In experiments on Co3CdN (Pm-3m), the volume is 11.34 Å³/atom (diffraction). With PBEsol, we obtain for cubic Co3CdN (space group Pm-3m) an average volume per atom of 10.8 Å^3/atom.
With LDA, we obtain for MgTiCu2 (space group Fm-3m) an average volume per atom of 13.6 Å^3/atom.
Calculations on monoclinic Au4AgIn (space group C2/m) (under uniaxial strain of -1.6% in the [001] direction) with PET-OMAD-S (machine-learned potential) yield an average volume per atom of 17.5 Å^3/atom.
With r2SCAN, we obtain for monoclinic KNa2N9 (space group C2/m) an average volume per atom of 15.9 Å^3/atom.
When Y2C (R-3m) is measured, the volume is 22.71 Å³/atom (diffraction). Calculations on Y2C electride (space group R-3m) with PBEsol yield an average volume per atom of 22.3 Å^3/atom.
With PET-OMAD-S (machine-learned potential), we obtain for orthorhombic Ti3W5 (space group Pmm2) an average volume per atom of 15.9 Å^3/atom.
With PBEsol, we obtain for rhombohedral Ga3AlB3N7 (space group R3m) an average volume per atom of 8.9 Å^3/atom.
Calculations on rhombohedral AuIrS2 (space group R-3m) (under uniaxial strain of -2% in the [0001] direction) with r2SCAN yield an average volume per atom of 19.2 Å^3/atom.
Measurements on unstrained TaC (Fm-3m) find a volume of 11.04 Å³/atom (diffraction). Calculations on rocksalt TaC (biaxial ε_∥ = -0.8%, (110) plane) with r2SCAN yield an average volume per atom of 11.0 Å^3/atom.
With r2SCAN, we obtain for Ti2RhAl3 (space group P3m1) an average volume per atom of 15.8 Å^3/atom.
Calculations on LuAgSSe (space group R-3m) (+3% biaxial strain in the (11-20) plane) with PET-MAD-S 1.6 (machine-learned potential) yield an average volume per atom of 22.8 Å^3/atom.
Calculations on cubic TaAlF6 (space group Fm-3m) with PBEsol yield an average volume per atom of 22.6 Å^3/atom.
With r2SCAN, we obtain for tetragonal TiAuAl2 (space group P4/mmm) an average volume per atom of 15.7 Å^3/atom.
In experiments on KLaO2 (R-3m) at ambient pressure, the volume is 18.49 Å³/atom (diffraction). Calculations on rhombohedral KLaO2 (space group R-3m) (at 7.5 gigapascals) with r2SCAN yield an average volume per atom of 16.9 Å^3/atom.
With PET-MAD-S 1.6 (machine-learned potential), we obtain for MoAlN2 (space group P3m1) an average volume per atom of 11.1 Å^3/atom.
With LDA, we obtain for AgCuAl2Se4 (space group I-42m) an average volume per atom of 22.1 Å^3/atom.